Calculated properties

AlLaP₂O₆ (space group R3̄m) by DFT-PBEsol => volume 11 Å³ per atom
Fr2CuF5 (space group P4/mmm) by DFT-PBEsol (remark: doubtful) => volume 22 Å³ per atom
ordered Mg₀.₅Zn₀.₅O (space group C2/m) by DFT-PBEsol => volume 10 Å³ per atom
La2SeO5 (space group Aem2) by MACE-MPA-0+D3(BJ) (machine-learned potential) => volume 17 Å³ per atom
Ruddlesden-Popper Ba2ZrO4 (space group I4/mmm) by PET-MAD-S 1.6 (machine-learned potential) => volume 17 Å³ per atom [experiment: volume = 17.16 Å³/atom (diffraction)]
SnH₃Cl (space group Cmc2₁), at 1 GPa by MACE-MPA-0+D3(BJ) (machine-learned potential) (remark: doubtful: it relaxed to a cell whose proportions differ from the given one's by over 8%) => volume 16 Å³ per atom
Zr₃TaC₄ (zirconium tantalum carbide) (space group Pm3̄m) by DFT-PBEsol => volume 12 Å³ per atom
Sn₂Ag₂SiGeSe₈ (space group C2), -2% biaxial strain in the (010) plane by DFT-PBEsol => volume 28 Å³ per atom
ordered SnTe₀.₂₅S₁.₇₅ (space group P3m1) by DFT (LDA) => volume 23 Å³ per atom
Ta₂V₄FeIr intermetallic (space group Pm), +0.5% uniaxial strain along [010] by PET-OMat-S (machine-learned potential) => volume 14 Å³ per atom
MgB₂S₄ (space group I4/m) by SevenNet-l3i5 (machine-learned potential) => volume 17 Å³ per atom
ZrSi₂ (zirconium silicide) (space group P6₂22) by DFT-PBEsol => volume 16 Å³ per atom [experiment: ZrSi2 (Cmcm): volume = 16.71 Å³/atom (diffraction)]
Sn₄GeS₄Se₆ (space group P3m1) by HSE06+D3 => volume 25 Å³ per atom
Cu4In3Sn3 (space group P3m1) by DFT-PBEsol => volume 20 Å³ per atom
Cu₂Cd₂PAs (space group P6̄m2) by DFT-r2SCAN => volume 18 Å³ per atom
MnTiVO₄ (manganese titanium vanadium oxide) (space group Cm) by DFT-PBEsol => volume 10 Å³ per atom
Sr₄MgO₅ (strontium magnesium oxide) (space group I4/mmm) by DFT-r2SCAN => volume 16 Å³ per atom
ordered Mg₀.₂₅Cd₀.₇₅O (space group P4̄m2) by DFT-PBEsol => volume 15 Å³ per atom
La₂Pd₄GaAl₃ intermetallic (space group P4̄m2) by DFT-HSE06 => volume 20 Å³ per atom
Mn2NiSn3 (space group Cmmm) by DFT-PBEsol => volume 18 Å³ per atom
BaNiPdP₄ (barium nickel palladium phosphide) (space group I4̄m2), -0.5% uniaxial strain along [100] by DFT-r2SCAN => volume 19 Å³ per atom
CdHgZn2Te4 (space group Aem2), Cm order with 62% unlike pairs by DFT-HSE06 => volume 32 Å³ per atom
Ca2LaInCu2Se6 (space group Pm) by DFT-HSE06 => volume 25 Å³ per atom
CdRhCl₆ (cadmium rhodium chloride) (space group R3̄) by DFT-r2SCAN => volume 22 Å³ per atom
NbCo₆Ti₅ intermetallic (space group Cmmm) by SevenNet-0 (machine-learned potential) => volume 13 Å³ per atom
C₆H₁₄Se₅ (space group C2), at 3 GPa by HSE06+D3 => volume 11 Å³ per atom
Cu4ZnCdAl2Te8 (space group Amm2), -1% biaxial strain in the (001) plane by DFT-r2SCAN => volume 28 Å³ per atom
ZrPt₂ intermetallic (space group Immm) by DFT-PBEsol => volume 17 Å³ per atom
Mg₂TiO₄ (magnesium titanium oxide) (space group Imma), -1.6% biaxial strain in the (010) plane by DFT-r2SCAN => volume 10 Å³ per atom
Sc₃Rh₂Pt intermetallic (space group P4/mmm), -1% biaxial strain in the (001) plane by DFT-HSE06 (remark: doubtful: the k-mesh, or the interpolation on it, may be too coarse) => volume 17 Å³ per atom
SnSeS (space group P4̄m2) by rev-vdW-DF2 => volume 28 Å³ per atom
CsNa2TaSe3S (space group Cm) by DFT-PBEsol => volume 31 Å³ per atom